chromium diboride (space group R-3m, #166) by DFT-r2SCAN -> calculated electronic band gap 0.00 eV [experiment: CrB2 (P6/mmm): band gap = 0 eV (a metal, no gap)]